alpha-quartz silicon(IV) oxide (+1.6% biaxial strain in the (0001) plane) was studied in DFT (PBE), where its volume equals 14 Å³/atom. Experimentally, unstrained SiO2 (P3221) has a volume of 12.55 Å³/atom (diffraction).
Within PET-OMat-S (machine-learned potential), Cs2YAgCl6 (space group Fm-3m) is found to have a volume of 32 Å³/atom.
Within TPSS, Ag (metallic silver) is found to have a volume of 17 Å³/atom. Measurements on it find a volume of 17.05 Å³/atom (293 K, diffraction).
Mo2SSe3 (space group P3m1) was studied in rev-vdW-DF2, where its volume equals 20 Å³/atom.
Within GFN1-xTB (tight binding), In4Ga3AlN8 (space group P-4) is found to have a volume of 15 Å³/atom.
In2AlN3 (space group P3m1) was studied in SevenNet-l3i5+D3(BJ) (machine-learned potential), where its volume equals 14 Å³/atom.
Within DFT (PBEsol), Co2FeAl (space group Cmcm) is found to have a volume of 11 Å³/atom.
Ti4Pt3PdSi8 (space group Pm) was studied in r2SCAN meta-GGA, where its volume equals 16 Å³/atom.